r²SCAN gives perovskite KZnF$_3$ (space group Pm$\bar{3}$m) a lattice constant a of 4.050 Å. Experiment gives it a = 4.055 Å. PBE predicts that a (11-20) film of CaMg2Bi2 (about 10 Å thick) has a lattice constant a of 7.721 Å, a lattice constant b of 8.296 Å, a mean distance to the nearest neighbour of 2.982 Å and a height between the outermost atoms of 7.635 Å. PBEsol predicts that Ti4BNS2 (space group P-3m1) has a lattice constant a of 3.194 Å and a lattice constant c of 11.12 Å. LDA gives orthorhombic GeSe$_2$ (space group Fdd2) a lattice constant a of 12.25 Å, a lattice constant b of 23.23 Å, a lattice constant c of 6.880 Å, a density of 4.694 g/cm³, a mean distance to the nearest neighbour of 2.357 Å and a mean distance from Ge to its 4 nearest neighbours of 2.363 Å. Experiment gives GeSe2 (orthorhombic) a density of 4.345 g/cm³. rev-vdW-DF2 predicts that Sb substituting for Pb (site 3 of 3) in MgPb3O4 (space group P4mm) (1 in 12) has a lattice constant a of 4.016 Å, a mean distance from the doped site to its 4 nearest neighbours of 2.091 Å and a change in volume per atom of -3.014 %. PBEsol predicts that 3C-AlN has a lattice constant a of 4.388 Å, a density of 3.223 g/cm³, a mean distance to the nearest neighbour of 1.900 Å and a shortest distance between two atoms of 1.900 Å. Experiment gives it a = 4.38 Å (zincblende, 298 K). Experiment gives AlN (hexagonal, P63mc) a density of 3.26 g/cm³ (theoretical). PBEsol predicts that a nanosheet of HfSe$_2$ has a lattice constant a of 3.712 Å and a height between the outermost atoms of 3.147 Å. r²SCAN gives cubic Ac (space group Fm$\bar{3}$m) a lattice constant a of 5.694 Å, a density of 8.168 g/cm³, a mean distance to the nearest neighbour of 4.026 Å and a shortest distance between two atoms of 4.026 Å. Experimentally, Ac (fcc, Fm-3m) has a density of 10.1 g/cm³. PBE predicts that orthorhombic Mo$_2$C has a lattice constant a of 4.751 Å, a lattice constant b of 6.061 Å, a lattice constant c of 5.222 Å, a density of 9.007 g/cm³, a mean distance to the nearest neighbour of 2.102 Å and a shortest distance between two atoms of 2.102 Å. In experiments on it, a = 4.731 Å (powder XRD, on the paper's own axes) and the density is 9.18 g/cm³ (β, orthorhombic). PBE predicts that orthorhombic TaWC$_2$ (space group Pmm2) has a lattice constant a of 2.867 Å, a lattice constant b of 2.985 Å, a lattice constant c of 5.173 Å, a density of 14.59 g/cm³, a mean distance to the nearest neighbour of 2.222 Å and a mean distance from C to its 6 nearest neighbours of 2.242 Å. r²SCAN gives As replacing O in monoclinic SiGeN$_2$O (space group P2$_1$) (16.7% As doping) a lattice constant a of 5.484 Å, a lattice constant b of 4.971 Å, a lattice constant c of 5.501 Å, a mean distance from the doped site to its 2 nearest neighbours of 2.321 Å and a change in volume per atom of 2.948 %. PBE predicts that rhombohedral Hf$_3$Si$_3$N$_8$ (space group R3) has a lattice constant a of 9.267 Å and a lattice constant c of 6.713 Å. PBE+D3(BJ) gives trigonal TaW$_3$S$_4$Se$_4$ (space group P3m1) a lattice constant a of 3.253 Å and a lattice constant c of 24.80 Å. r2SCAN+rVV10 gives trigonal Sn$_3$PtSe$_8$ (space group P$\bar{3}$m1) a lattice constant a of 3.801 Å. PBEsol predicts that a (100)-oriented slab of Ba$_2$SnPbO$_6$ (slab thickness of about 9 Å) has a lattice constant a of 5.902 Å, a lattice constant b of 8.509 Å, a mean distance to the nearest neighbour of 2.156 Å and a height between the outermost atoms of 8.249 Å. PBE+D3(BJ) predicts that Se substituting for S (site 5 of 6) in WMoS3Te (space group P3m1) (1 in 18) has a lattice constant a of 3.240 Å, a lattice constant c of 24.92 Å, a mean distance from the doped site to its 3 nearest neighbours of 2.540 Å and a change in volume per atom of 0.571 %.